[r²SCAN] tetragonal Au4Cu4Ge (I4/mmm, No. 139): lattice constant a = 8.476 Å, c-axis lattice parameter = 3.752 Å
[r²SCAN] cubic LiBa2PtO6 (Fm-3m, No. 225), platinum-site palladium, 1 in every 4 substituted: lattice constant a = 8.084 Å, ΔV_atom/V_atom = -0.219 %
[r²SCAN] Mg2SnGeN4 (Pmn21), Si substituting for Sn, 1 in 4: lattice constant a = 6.431 Å, cell length b = 5.821 Å, c-axis lattice parameter = 5.266 Å, average nearest-neighbor distance at the 4-coordinate dopant site = 1.790 Å, ΔV_atom/V_atom = -3.280 %
[r²SCAN] cubic BaSnO3 (Pm-3m, No. 221), tin-site germanium, 1 in every 8 substituted: lattice constant a = 4.105 Å, average nearest-neighbor distance at the 6-coordinate dopant site = 1.961 Å, ΔV_atom/V_atom = -1.906 %
[HSE] orthorhombic YbBr2 (Pnnm, No. 58): lattice constant a = 6.602 Å, cell length b = 6.863 Å, c-axis lattice parameter = 4.318 Å, ρ_calc = 5.650 g/cc, avg. NN distance r_NN = 2.875 Å, shortest interatomic distance d_min = 2.875 Å [experiment: a = 6.63, b = 6.93, c = 4.37 Å (diffraction, on the paper's own axes)]
[r2SCAN+D3(BJ)] Ta2Mo2SSe7 (Pm): lattice constant a = 5.835 Å, cell length b = 3.366 Å, c-axis lattice parameter = 12.80 Å
[GGA-PBEsol] hexagonal IrAl3 (P63/mmc, No. 194), iridium-site tin, x_Sn = 5.56%: lattice constant a = 4.294 Å, c-axis lattice parameter = 7.736 Å, average nearest-neighbor distance at the 11-coordinate dopant site = 2.868 Å, ΔV_atom/V_atom = 1.221 %
[HSE] orthorhombic ordered Ba0.75Sr0.25O (Cmmm, No. 65), oxygen-site sulfur (next to 4 Ba and 2 Sr), x_S = 12.5%: lattice constant a = 7.863 Å, cell length b = 11.18 Å, c-axis lattice parameter = 3.935 Å, average nearest-neighbor distance at the 6-coordinate dopant site = 2.920 Å, ΔV_atom/V_atom = 7.191 %
[r²SCAN] tetragonal Ta4Al5 (I4/mmm, No. 139): lattice constant a = 8.831 Å, c-axis lattice parameter = 3.770 Å
[r²SCAN] MgWPd6 (P4/mmm): lattice constant a = 3.907 Å, c-axis lattice parameter = 7.857 Å
[r²SCAN] monoclinic Sr2InSbO6 (P21/c, No. 14), strontium-site yttrium, x_Y = 25%: lattice constant a = 5.683 Å, cell length b = 5.862 Å, c-axis lattice parameter = 9.923 Å, average nearest-neighbor distance at the 8-coordinate dopant site = 2.485 Å, ΔV_atom/V_atom = 1.237 %
[r²SCAN] monoclinic ordered Cd0.2Hg0.8Te (Cm, No. 8), mercury-site gallium (site 2 of 2), 1 in every 12 substituted: lattice constant a = 8.013 Å, cell length b = 23.11 Å, c-axis lattice parameter = 4.669 Å, average nearest-neighbor distance at the 4-coordinate dopant site = 2.696 Å, ΔV_atom/V_atom = -0.303 %
[r²SCAN] orthorhombic Sr2Zn4In3Ge (C222, No. 21): lattice constant a = 6.360 Å, cell length b = 6.370 Å, c-axis lattice parameter = 11.41 Å
[r²SCAN] monoclinic ordered Hg0.5Zn0.5S0.75Se0.25 (Pm, No. 6): lattice constant a = 6.988 Å, cell length b = 4.034 Å, c-axis lattice parameter = 7.046 Å
[r²SCAN] cubic ScZrRuIr (F-43m, No. 216): lattice constant a = 6.476 Å, ρ_calc = 10.50 g/cc, avg. NN distance r_NN = 2.804 Å, shortest interatomic distance d_min = 2.804 Å
[r²SCAN] trigonal Ba3Mg2Cu2Sb4 (P-3m1, No. 164): lattice constant a = 4.681 Å, c-axis lattice parameter = 17.75 Å
[r²SCAN] perovskite YGaO3 (Pnma), Ge substituting for Ga, 1 in 8: lattice constant a = 5.568 Å, cell length b = 7.578 Å, c-axis lattice parameter = 5.271 Å, average nearest-neighbor distance at the 6-coordinate dopant site = 2.019 Å, ΔV_atom/V_atom = 1.291 %
[r²SCAN] tetragonal Sc3Rh2Pt (P4/mmm, No. 123), scandium-site titanium (next to 4 Pt and 4 Rh), x_Ti = 3.7% (remark: doubtful: the k-mesh, or the interpolation on it, may be too coarse): lattice constant a = 3.268 Å, c-axis lattice parameter = 9.483 Å
[r²SCAN] L21 TiCu2Al, aluminum-site silicon, 1 in every 8 substituted: lattice constant a = 5.969 Å, average nearest-neighbor distance at the 8-coordinate dopant site = 2.555 Å, ΔV_atom/V_atom = -0.598 %
[GGA-PBEsol] KHgSe, (001)-oriented film, ≈7-Å-thick layer, indices in the ordered crystal's lattice basis: lattice constant a = 4.446 Å, cell length b = 11.27 Å, avg. NN distance r_NN = 2.925 Å, distance between the outermost atomic planes = 4.259 Å
[r²SCAN] KGa3 (F222), Pb substituting for Ga (4-fold site), 1 in 18: lattice constant a = 8.799 Å, cell length b = 9.006 Å, c-axis lattice parameter = 15.06 Å, average nearest-neighbor distance at the 4-coordinate dopant site = 2.696 Å, ΔV_atom/V_atom = 4.329 %
[r²SCAN] YWO4 (Cmmm): lattice constant a = 6.800 Å, cell length b = 6.941 Å, c-axis lattice parameter = 3.299 Å, ρ_calc = 7.182 g/cc, avg. NN distance r_NN = 1.998 Å, shortest interatomic distance d_min = 1.888 Å
[r²SCAN] monoclinic Mg2Zn6S2Te5I (Cm, No. 8), intermediate pair: lattice constant a = 14.96 Å, cell length b = 17.17 Å, c-axis lattice parameter = 8.574 Å, shortest I–I distance = 5.773 Å
[HSE] orthorhombic Ca3MnN3 (Cmcm, No. 63): lattice constant a = 8.359 Å, cell length b = 10.21 Å, c-axis lattice parameter = 5.004 Å